Computed values

NiCuIn4 [P4/mmm] (at 3 GPa) was studied in r2SCAN+SOC, where its density of states within about 0.2 eV of the Fermi energy equals 0.330 states/eV per atom.
AuGaSSe [Cm] was studied in rVV10, where its density of states within about 0.2 eV of the Fermi energy equals 0.245 states/eV per atom.
BaAgF6 [R-3m] was studied in LDA, where its density of states within about 0.2 eV of the Fermi energy equals 0.642 states/eV per atom.
D022-Mn$_3$Ga [#139] was studied in PBEsol+SOC, where its density of states within about 0.2 eV of the Fermi energy equals 0.767 states/eV per atom, its largest atomic spin magnetic moment equals 3.008 Bohr magnetons and its largest single-atom μ$_{orb}$ (magnitude) equals 0.019 Bohr magnetons. As measured, it has an ordered moment of 2 μB (powder, for Mn, neutron diffraction).
tetragonal Mo$_3$Pt$_2$Cu$_3$ [#115] was studied in r²SCAN, where its density of states within about 0.2 eV of the Fermi energy equals 0.590 states/eV per atom.
tetragonal Ta$_2$MoLi [#123] (on the lattice of Ta2MoZn) was studied in SG4, where its density of states within about 0.2 eV of the Fermi energy equals 0.820 states/eV per atom and its average v$_F$ equals 3.663 10⁵ m/s.
Within WC, tetragonal NbAu$_6$Ga [#123] is found to have a density of states within about 0.2 eV of the Fermi energy of 0.741 states/eV per atom.
Within HSE, cubic TiPdNiIn [#216] is found to have a density of states within about 0.2 eV of the Fermi energy of 0.632 states/eV per atom, an average v$_F$ of 4.050 10⁵ m/s, a polycrystalline shear modulus in the Voigt-Reuss-Hill approximation of 37.56 GPa, a modulus of elasticity (Hill average) of 104.5 GPa, an elastic stiffness coefficient c$_{11}$ of 184.2 GPa and an elastic stiffness coefficient c$_{12}$ of 146.1 GPa.
cubic FeIr$_7$ [#225] (at 5 GPa) was studied in r²SCAN (remark: not the ground state; doubtful), where its density of states within about 0.2 eV of the Fermi energy equals 0.694 states/eV per atom.
YNiCuSi2 [I-4m2] was studied in LDA, where its density of states within about 0.2 eV of the Fermi energy equals 0.372 states/eV per atom.
Within LDA, tetragonal La$_2$YSn [#123] is found to have a density of states within about 0.2 eV of the Fermi energy of 1.335 states/eV per atom and an average v$_F$ of 2.896 10⁵ m/s.
VNb3 [P4/mmm] was studied in HSE12, where its density of states within about 0.2 eV of the Fermi energy equals 1.231 states/eV per atom, its average v$_F$ equals 5.434 10⁵ m/s, its elastic stiffness coefficient c$_{11}$ equals 174.8 GPa, its elastic stiffness coefficient c$_{12}$ equals 237.8 GPa, its elastic stiffness coefficient c$_{13}$ equals 146.3 GPa and its elastic stiffness coefficient c$_{33}$ equals 253.0 GPa.
Within HSE12s, cubic ZnCu$_2$ [#227] is found to have a density of states within about 0.2 eV of the Fermi energy of 0.306 states/eV per atom.
rhombohedral MgP$_3$ [#166] (on the lattice of AlP3) was studied in r²SCAN, where its density of states within about 0.2 eV of the Fermi energy equals 0.323 states/eV per atom.
PtNi [R-3m] was studied in r2SCAN+rVV10, where its density of states within about 0.2 eV of the Fermi energy equals 0.624 states/eV per atom, its average v$_F$ equals 5.464 10⁵ m/s, its electron spin polarization in an energy window around E$_F$ equals -43.57 % and its largest atomic spin magnetic moment equals 0.975 Bohr magnetons. In the lab, Ni0.5Pt0.5 (alloy, Fm-3m) shows an ordered moment of 0.28 μB (for Ni, magnetic diffuse neutron scattering).
Within LDA, A15 Ti$_3$Pt (at 4.5 GPa) is found to have a density of states within about 0.2 eV of the Fermi energy of 1.148 states/eV per atom.
hexagonal NbTiRuC [#187] was studied in HSEsol, where its density of states within about 0.2 eV of the Fermi energy equals 0.430 states/eV per atom.
orthorhombic Y$_2$Fe$_4$Si$_3$Ge [#38] (+2.4% biaxial strain in the (001) plane) was studied in LDA, where its density of states within about 0.2 eV of the Fermi energy equals 0.739 states/eV per atom.
Within HSE, cubic Pt$_6$SnSb [#225] is found to have a density of states within about 0.2 eV of the Fermi energy of 0.296 states/eV per atom.
orthorhombic TaTi$_3$C$_2$Si$_2$ [#25] was studied in SOGGA, where its density of states within about 0.2 eV of the Fermi energy equals 0.589 states/eV per atom.
Mn2Fe2PdNi [P2/m] was studied in r²SCAN, where its density of states within about 0.2 eV of the Fermi energy equals 0.693 states/eV per atom, its electron spin polarization in an energy window around E$_F$ equals -56.81 % and its largest atomic spin magnetic moment equals 3.679 Bohr magnetons.
Within r²SCAN, BaRh3Al2 [P6/mmm] (on the lattice of BaRh3Sn2) (remark: doubtful: the k-mesh, or the interpolation on it, may be too coarse) is found to have a density of states within about 0.2 eV of the Fermi energy of 0.519 states/eV per atom.
rhombohedral YC [#166] was studied in OFR2, where its density of states within about 0.2 eV of the Fermi energy equals 0.455 states/eV per atom and its average v$_F$ equals 3.271 10⁵ m/s.
Within r²SCAN, Hf3ZrSn2 [P-4m2] (-1.5% biaxial strain in the (001) plane, other dimensions held) is found to have a density of states within about 0.2 eV of the Fermi energy of 0.632 states/eV per atom, an E$_{strain}$ of 7.024 meV per atom and an average in-plane stress (tensile positive) of -3.502 GPa.
orthorhombic TaWCo$_4$ [#65] (on the lattice of TaWMo4) was studied in vdW-DF2, where its density of states within about 0.2 eV of the Fermi energy equals 1.226 states/eV per atom, its electron spin polarization in an energy window around E$_F$ equals -39.61 % and its largest atomic spin magnetic moment equals 1.002 Bohr magnetons.
Within GW (G0W0@PBEsol), B2 RhAl [#221] (-3% biaxial strain in the (110) plane, other dimensions held) is found to have a density of states within about 0.2 eV of the Fermi energy of 0.212 states/eV per atom and an average v$_F$ of 6.075 10⁵ m/s.
V4AuC2P [P-6m2] was studied in r2SCAN+SOC, where its density of states within about 0.2 eV of the Fermi energy equals 0.654 states/eV per atom.
cubic TiAgZn$_2$ [#225] was studied in r²SCAN, where its density of states within about 0.2 eV of the Fermi energy equals 0.587 states/eV per atom and its average v$_F$ equals 3.566 10⁵ m/s.
cubic ordered Mo$_{0.75}$W$_{0.25}$ [#223] (on the lattice of Ta3W) was studied in TM (remark: doubtful), where its density of states within about 0.2 eV of the Fermi energy equals 0.519 states/eV per atom.
orthorhombic TaMo$_5$ [#65] (at 15 GPa) was studied in GGA-PBEsol, where its density of states within about 0.2 eV of the Fermi energy equals 0.492 states/eV per atom.
tetragonal Co$_4$Zn [#87] (at 8 GPa) was studied in GGA-PBEsol, where its density of states within about 0.2 eV of the Fermi energy equals 1.120 states/eV per atom, its electron spin polarization in an energy window around E$_F$ equals -64.56 % and its largest atomic spin magnetic moment equals 1.492 Bohr magnetons.
W2N [Pnnm] (on the lattice of Nb2N) was studied in OFR2, where its density of states within about 0.2 eV of the Fermi energy equals 0.565 states/eV per atom.